Simulation summary

r²SCAN+rVV10 predicts that a Ga$_{5}$As$_{3}$Te$_{3}$(010) slab (space group Pc, no. 7) has a valence band maximum below the vacuum level of 4.83 eV.

G0W0 with spin-orbit coupling predicts that CaNb$_{2}$O$_{4}$ (space group Pbcm, no. 57) has a theoretical energy gap of 2.09 eV.

r²SCAN+U predicts that scheelite-type yttrium chromate(V) has a mass per unit volume of 4.83 g/cm3 and a signed distance to the hull of all other phases (positive above) of 10 meV per atom.

DFT-HSE06 gives ordered Mg$_{0.25}$Zn$_{0.75}$O (space group Pmn2$_{1}$, no. 31) a theoretical E$_{g}$ (direct) of 3.21 eV. In the lab, Mg0.25Zn0.75O (alloy, P63mc) shows a band gap of 3.83 eV (film, optical absorption).

DFT-r2SCAN gives the (3-1-21) surface of TiNb3O6 (space group R-3) a surface formation energy of 1.15 J m-2.

a fit to the RPA's screening (on r²SCAN's bands) predicts that Ga$_{2}$AlAsTe$_{3}$ (space group Cm, no. 8) has an inverse screening length μ of 1.16 Å⁻¹.

DFT-HSE06 predicts that CdSe (space group P63mc) has a κ$_{ph}$ at room temperature along the most thermally conductive direction, from the BTE at the HSE06 level of 7.56 W/(m K).

DFT-r2SCAN predicts that agmantinite (Ag$_{2}$MnSnS$_{4}$) has a heat of formation of -0.53 eV/atom.

DFT-r2SCAN gives BaRh5As3 (space group Cmcm) a heat of formation of -0.68 eV/atom.

Slack's formula on r²SCAN+U's elastic constants gives Sr2CuTeO6 (space group I4/m) a phonon thermal conductivity at room temperature (Slack model) of 5.2 W/(m K).

DFT-PBEsol predicts that MgTiIn$_{2}$ (space group P4/mmm, no. 123) has a magnetic moment per atom of 0.00 Bohr magnetons per atom.

DFT-r2SCAN gives a Fe$_{13}$Si$_{2}$(110) slab (space group P-1, no. 2) a surface formation energy of 2.47 J m-2.

r²SCAN+rVV10 gives a Cu$_{2}$GaBS$_{4}$(102) slab (space group I-4, no. 82) a surface formation energy of 0.71 J m-2.

DFT-r2SCAN predicts that Mg2ZrIn4 (space group I4/mmm) has a mass per unit volume of 5.90 g/cm3, a signed distance to the hull of all other phases (positive above) of -5 meV per atom, a cohesive energy (E$_{coh}$) of 2.94 eV/atom and a density of states at the Fermi level of 0.26 per eV per atom.

DFT-r2SCAN predicts that a Hf$_{2}$InN(10-10) slab (space group P6$_{3}$/mmc, no. 194) has a surface formation energy of 1.52 J m-2.

DFT-HSE06 predicts that Ti2VO4 (space group Fdd2) (temperature: 300) has a τ$_{4ph}$⁻¹/τ$_{tot}$⁻¹ for heat-carrying phonons at room temperature (HSE06, Boltzmann equation) of 3.1 % and a phonon MFP at 50% of cumulative κ$_{L}$ at room temperature from the HSE06 Boltzmann transport equation of 37.7 nm.

DFT-r2SCAN predicts that PbTaSe$_{2}$ (space group P-6m2, no. 187) has a ratio of the second-largest to the largest principal plasma energy of 1, an integrated solar absorptance A$_{sol}$ of an optically flat surface of 54 %, a light transmittance τ$_{v}$ of a layer of thickness 200 nm under daylight illumination of 0.00 %, a localized surface plasmon resonance quality factor −ε$_{1}$/ε$_{2}$ at 555 nm of 0.00, a reflectivity at 555 nm of 36 % and a polarization-dependent reflectance difference (555 nm) of 11 points.

r²SCANh predicts that wurtsalt ZnZrN$_{2}$ has a static k value of 34.5.

DFT-r2SCAN predicts that Y$_{3}$C$_{2}$ (space group P-3m1, no. 164) has an average volume per atom of 21.3 Å3/atom.

Boltzmann equation in r²SCAN gives defect chalcopyrite manganese thiogallate a proportion of κ$_{L}$ due to wave-like phonon tunnelling at room temperature (Boltzmann equation, r2SCAN) of 1.00 % and an average relative linewidth ⟨Γ/ω⟩ at room temperature from the r2SCAN phonon Boltzmann equation of 0.90 %.

DFT-r2SCAN predicts that HfTi5N4 (space group C2/m) has a compression modulus of 216 GPa.

DFT-HSE06 predicts that MgOsF$_{6}$ (space group R-3, no. 148) has a theoretical E$_{g}$ (direct) of 2.28 eV.

DFT-r2SCAN predicts that CoTi$_{3}$S$_{6}$ (space group R-3, no. 148) (remark: the magnetic order is undecided) has a maximum local magnetic moment of 1.78 μB, a magnetisation μ$_{0M}$ of 0.00 T, a Fermi-level spin polarization magnitude of 0.00 % and an energy advantage of parallel spin alignment over the best alternative arrangement of -2 meV per magnetic atom. Experimentally, CoTi3S6 (phase not stated) has a saturation moment per atom of 0.05 μB (saturation moment, per intercalated metal atom).

Boltzmann equation in PET-OMat, on a structure that the potential relaxed and DFT didn't gives Ag$_{2}$FeSnTe$_{4}$ (space group I-42m, no. 121) (temperature: 300) an average κ$_{L}$ at room temperature (MLIP, BTE) of 1.98 W/(m K), a largest principal value of the lattice thermal conductivity tensor at room temperature (machine learning interatomic potential, phonon BTE) of 2.04 W/(m K), a lattice contribution to the thermal conductivity at room temperature, minimized over direction (Boltzmann equation, ML interatomic potential) of 1.87 W/(m K), a MLIP-based Boltzmann-transport lattice thermal conductivity anisotropy (highest/lowest direction) at room temperature of 1.09, an average isotopically pure lattice thermal conductivity at room temperature (BTE, machine-learning potential) of 2.00 W/(m K) and a mode-averaged relative phonon linewidth ⟨Γ/ω⟩ (MLFF + BTE, 300 K) of 3.36 %.

DFT-r2SCAN predicts that the (10-1) surface of Hf6N5 (space group C2/m) has a work function φ of 2.70 eV.

r²SCAN+U predicts that In$_{2}$V$_{2}$O$_{7}$ (space group I4$_{1}$md, no. 109) (remark: without LO-TO splitting) has a top zone-centre optical mode of 785 cm⁻¹.

r²SCAN+rVV10 gives alpha-tin monoselenide a compression modulus of 30 GPa. Experiment gives it a bulk modulus of 31.1 GPa (alpha-SnSe, GeS type, orthorhombic Pnma, synchrotron powder XRD in DAC).

r²SCAN+rVV10 gives defect chalcopyrite zinc aluminum telluride a maximum zone-center phonon frequency without the nonanalytic correction of 330 cm⁻¹, a frequency of the most intense Raman mode in the 120–400 cm⁻¹ range of 133 cm⁻¹, a Raman efficiency of the most intense line between 120 and 400 cm⁻¹ of 234.1 10⁻⁹ per cm and steradian, a peak area of the strongest Raman mode in the 120–400 cm⁻¹ region normalized to the area of the entire spectrum of 4 % and a total Raman scattering efficiency in the 120–400 cm⁻¹ range (excluding LO modes) of 538.9 10⁻⁹ per cm and steradian.

DFT-r2SCAN predicts that Sc$_{2}$Ge$_{2}$O$_{7}$ (scandium pyrogermanate) (space group P-1, no. 2) has a maximum zone-center phonon frequency without the nonanalytic correction of 899 cm⁻¹, a frequency of the most intense Raman mode in the 120–400 cm⁻¹ range of 214 cm⁻¹, a Raman efficiency of the most intense line between 120 and 400 cm⁻¹ of 33.1 10⁻⁹ per cm and steradian, a peak area of the strongest Raman mode in the 120–400 cm⁻¹ region normalized to the area of the entire spectrum of 5 % and a total Raman scattering efficiency in the 120–400 cm⁻¹ range (excluding LO modes) of 321.2 10⁻⁹ per cm and steradian.

r²SCAN+DMFT at 600 K with a fixed double counting, paramagnetic, with an assumed rate for phonons gives Fe$_{4}$CoSi (space group P4/mmm, no. 123) a dc resistivity ρ at T = 600 K (DMFT) of 139 micro-ohm cm and a Seebeck coefficient S of the paramagnetic phase at T = 600 K from DMFT of 7 uV/K.

DFT-r2SCAN gives AuPb$_{4}$ (space group Ccce, no. 68) a compression modulus of 46 GPa.

DD-r²SCANH with spin-orbit coupling predicts that glaserite-type thallium molybdate (space group P-3m1, no. 164) has an offset of the lowest direct gap above the band gap computed with DD-r²SCANH of 0.21 eV.